The (010) surface plane of orthorhombic ordered Hg0.5Zn0.5S (Pna21, #33) (7.9 Å thick) was studied in HISS, where its computed smallest direct gap equals 3.035 eV.

In the lab, bulk GeO2 (rutile, P42/mnm) shows a band gap of 4.6 eV (single crystal, spectroscopic ellipsometry). Within r²SCAN, the (101) surface plane of α-cristobalite GeO2 (12.3 Å thick) is found to have a computed smallest direct gap of 3.935 eV.